Cd$_{3}$Zn$_{2}$Al in Cmmm by HSE06 -> calculated band gap 0.00 eV
Ni6Ga4MgAl in I4/mmm by MACE-MPA-0 (machine-learned potential) -> shear modulus (Hill average) 42.56 GPa, Young's modulus (Hill average) 116.2 GPa, elastic constant C11 232.3 GPa, elastic constant C12 67.28 GPa, elastic constant C13 130.4 GPa, elastic constant C33 169.4 GPa
NbTa$_{3}$CN$_{3}$ in P3m1 by r2SCAN+D3(BJ)-ATM -> energy of formation -1.13 eV/atom
Cd$_{3}$HgTe$_{4}$ in R3m, P = 1 GPa by PET-MAD-S 1.6 (machine-learned potential) (remark: without LO-TO splitting) -> top optical phonon 161 cm-1
KNO3 in R3m by SCAN -> mean electron mass 2.60 m_e
Ir$_{3}$Ga in Cmmm by r2SCAN -> volume 14.2 Å³/atom
AgLiCdO$_{2}$ in P3m1 by MS-PBEl -> energy of formation -0.74 eV/atom
Mn$_{2}$FeGe in P4/mmm by PBEsol+SOC -> density of states within about 0.2 eV of the Fermi level 0.645 states/eV per atom, largest spin moment on one atom 2.010 μB, largest orbital moment on one atom, in size 0.049 μB
KIn$_{3}$Br$_{4}$ in Cmmm by DD-RSH-CAM -> calculated band gap 2.41 eV
MgTiIrGa in F$\bar{4}$3m by SCAN+rVV10 -> energy of formation -0.74 eV/atom
Tl$_{2}$HSBr in P2$_{1}$/m by PBEsol -> mean electron mass 0.28 m_e
L12 Ni3Sn in Pm-3m by HSE06 -> volume 12.5 Å³/atom; vs expt.: volume = 13.03 Å³/atom (diffraction)